First-principles data

Task: estimate the PET-MAD-S 1.6 (machine-learned potential) result for HfZrB₂ [#123].
Answer: E_f -0.47 eV atom⁻¹

Task: estimate the LDA result for YPtAu₄ [#216].
Answer: average volume per atom 18.1 A^3/atom

Q: What does HSE06+BSE give for elpasolite Cs₂KAlF₆?
A: The binding energy of the first direct exciton is 1.503 eV, the energy of the lowest optically active exciton is 7.990 eV and the RI at 589 nm (incl. excitons) is 1.532.

Task: estimate the LDA result for BaIn₂O₄ [#139] (in the SrIn₂O₄ lattice).
Answer: theoretical bandgap energy 1.04 eV
In experiments on unstrained BaIn2O4 (monoclinic, P21/c), the band gap is 2.8 eV (powder, diffuse reflectance).

Task: estimate the vdW-DF-cx result for PdSBr [#12] (under biaxial strain of +3% in the (001) plane, other dimensions fixed).
Answer: E_strained − E_unstrained 11.63 meV per atom and average in-plane stress (tensile positive) 2.575 GPa

Q: What does WC give for L12 PtNi3 [Pm-3m] (+1.2% shear strain between [110] and [001])?
A: The average DOS within approximately ±0.2 eV of the Fermi level is 1.655 states/eV per atom, the average band velocity magnitude at EF is 2.511 10⁵ m/s, the spin polarization P close to the Fermi level is -59.79 %, the largest local magnetic moment (spin contribution) is 0.670 μB, the E_strained − E_unstrained is 0.745 meV per atom and the σ_shear is 1.677 GPa.

Q: What does SCAN give for Cs₂GeClBr₃ [#71]?
A: The me* is 0.20 m_e.

Q: What does HSE12s+SOC give for RuPd3Ir2Si3 [Imm2]?
A: The average DOS within approximately ±0.4 eV of the Fermi level is 0.457 states/eV per atom.